Computed values

Crystal & Symmetry & Case & Method & Remark & Volume [Å3/atom] & expt. \\
\hline
MgZnGe2O6 & R3 & - & PBE & - & 10 & - \\
Ta3Nb5N8 & P3m1 & +1.5% biaxial strain in the (0001) plane & PET-OMat-S (machine-learned potential) & - & 11 & - \\
orthorhombic CsCu2Cl3 & #63 & biaxially strained by +0.8% in the (001) plane & r2SCAN & - & 27 & unstrained CsCu2Cl3 (Cmcm): volume 26.35 Å³/atom (diffraction) \\
PtTl4 & Im-3m & at 1 GPa & LAK & - & 33 & - \\
AsTe & P63/mmc & started as wurtzite & r2SCAN & - & 31 & - \\
cubic FeAu7 & #225 & - & PBEsol & not the ground state & 17 & - \\
cubic NaBiHf2O6 & #225 & - & r2SCAN & - & 14 & - \\
monoclinic BaSiF6 & #10 & - & PET-MAD-S 1.6 (machine-learned potential) & - & 14 & BaSiF6 (R-3m): volume 13.08 Å³/atom (diffraction) \\
monoclinic Al8C3Si3 & #8 & - & PET-OMat-S (machine-learned potential) & - & 16 & - \\
rhombohedral AgAl & #166 & - & EAM (force field) & doubtful: it relaxed to a cell whose proportions differ from the given one's by over 8% & 17 & - \\
BaCu2Se2 & I4/mmm & - & PBE & - & 22 & volume 21.52 Å³/atom (diffraction) \\
monoclinic GeSi2C2Sn & #8 & - & LDA & - & 15 & - \\
TiNbCo4Al2 & Pmm2 & -1% uniaxial strain along [001] & PET-OMat-S (machine-learned potential) & - & 13 & - \\
rhombohedral Ga3Al2As4Sb & #160 & biaxially strained by +1.6% in the (0001) plane & GFN1-xTB (tight binding) & - & 24 & - \\
trigonal HfSSe & #156 & biaxially strained by +0.5% in the (0001) plane & PET-OMAD-S+D3(BJ) (machine-learned potential) & - & 22 & - \\
HfMoN2 & P-6m2 & +2% biaxial strain in the (0001) plane & PET-MAD-S 1.6 (machine-learned potential) & - & 11 & - \\